First-principles data

α-cristobalite SiO2 (P41212, #92) (under biaxial strain of -1% in the (100) plane) was studied in DFT (PBEsol), where its unit cell dimension c equals 6.967 Å, its density equals 2.273 g/cc, its mean distance to the closest neighbouring atom equals 1.620 Å, its smallest first-neighbour distance of oxygen equals 1.620 Å, its largest O–ligand distance in the first coordination shell equals 1.621 Å and its (100) out-of-plane strain equals -0.043 %. When unstrained SiO2 (cristobalite, tetragonal, P41212) is measured, the density is 2.3 g/cm³. When unstrained SiO2 (tetragonal, P43212) is measured, a = 4.971, c = 6.918 Å.
PtPd2 (I4/mmm) was studied in WC, where its electronic DOS in a window of about ±0.2 eV centered on the Fermi energy equals 2.074 states/eV per atom and its Fermi-surface average of v_F equals 2.849 10⁵ m/s.
Within vdW-DF-C09, Ti2SSe2Te (Cm, #8) (lattice parameters set to Hf2SSe2Te values) (remark: doubtful) is found to have an electronic DOS in a window of about ±0.2 eV centered on the Fermi energy of 0.227 states/eV per atom.
titanium cobalt antimonide (Ti5CoSb3) (P63/mcm, #193) was studied in DFT (PBE), where its magnetization M equals 0.00 μB/atom.
Within DFT (r2SCAN), Na5NiSO2 (P4/mmm, #123) (remark: doubtful: it includes the strain energy of another functional's geometry) is found to have a ΔE_f of -1.25 eV atom⁻¹.
magnesium cadmium nickel oxide (MgCd2NiO4) (P3m1, #156) was studied in hybrid DFT (HSE06), where its computed energy band gap equals 0.00 eV.
ruthenium cobalt nickel silicide (RuCo2NiSi8) (R3m, #160) was studied in DFT (PBE), where its ΔE_f equals -0.40 eV atom⁻¹.
Within DFT (PBEsol), indium aluminum antimonide (InAlSb2) (R3m, #160) (under biaxial strain of -0.75% in the (0001) plane) is found to have a (0001) out-of-plane strain of 0.450 %.
zirconium vanadium tungsten carbide (ZrVWC2) (R3m, #160) (under biaxial strain of +1.2% in the (0001) plane) was studied in DFT (PBEsol), where its (0001) out-of-plane strain equals -0.843 %.
Ga3Al3N4As2 (Pmm2) (-1% uniaxial strain along [010]) was studied in DFT (r2SCAN), where its largest As–ligand distance in the first coordination shell equals 2.365 Å and its average transverse strain equals 0.337 %.
Within DFT (PBEsol), HfZrSnSiO8 (Pmmm, #47) ([010]–[100] shear strain: +2.25%) is found to have a computed energy band gap of 1.63 eV.
Within DFT (r2SCAN), Ge2N2O (Cmc21, #36) (-1.5% uniaxial deformation along [001]) is found to have a hole effective mass (harmonic mean over directions) of 1.641 m_e, a strain energy of 2.504 meV/atom and an axial stress under uniaxial loading (tensile positive) of -3.580 GPa.
Within DFT-LDA, tantalum silicide (Ta2Si) (I4/mcm, #140) is found to have a min. optical phonon freq. at Γ (imag. as negative) of 110.8 cm⁻¹.
Within GW (G0W0@PBE), Al3P2As (P3m1, #156) (+1.5% uniaxial deformation along [0001]) is found to have a computed E_g (direct) of 3.130 eV.
the Ir-Ag-Cd-Al compound IrAgCd4Al2 (R3m, #160) (at a pressure of 20 GPa) was studied in PET-OMat-S (machine-learned potential), where its V/N equals 15.8 Å³ per atom.
tungsten molybdenum nitride (W3Mo2N5) (P-6m2, #187) was studied in DFT (PBEsol), where its electronic DOS in a window of about ±0.2 eV centered on the Fermi energy equals 0.550 states/eV per atom.
Within PET-OMat-S (machine-learned potential), Pd5Ni3 (Cmm2) is found to have a min. optical phonon freq. at Γ (imag. as negative) of 86.70 cm⁻¹.
Within optB88-vdW, TiSi2C3 (P3m1) is found to have an electronic DOS in a window of about ±0.2 eV centered on the Fermi energy of 0.329 states/eV per atom.
manganese iron vanadium oxide (MnFe2V2O8) (Cmce, #64) was studied in DFT (r2SCAN), where its magnetization M equals 0.23 μB/atom.
Bi2SbSe3 (P3m1, #156) was studied in DFT-LDA (remark: without LO-TO splitting), where its highest Γ-point phonon frequency equals 187 cm⁻¹.
Within MS2, SnGeSi (P3m1, #156) is found to have a computed energy band gap of 0.00 eV.
molybdenum rhenium sulfide (MoReS4) (Pmma, #51) (uniaxial [010] strain of +3%, laterally clamped) was studied in DFT (PBE), where its electronic DOS in a window of about ±0.4 eV centered on the Fermi energy equals 0.458 states/eV per atom.
Within DFT (r2SCAN), HfSnSi2O8 (I-4m2) (remark: without LO-TO splitting) is found to have a highest Γ-point phonon frequency of 1018 cm⁻¹.
Within DFT (PBE), HfSiO4 (Cmmm, #65) (under biaxial strain of +1.2% in the (100) plane) is found to have a V/N of 10.5 Å³ per atom. Experimentally, unstrained HfSiO4 (I41/amd) has a volume of 10.73 Å³/atom (diffraction).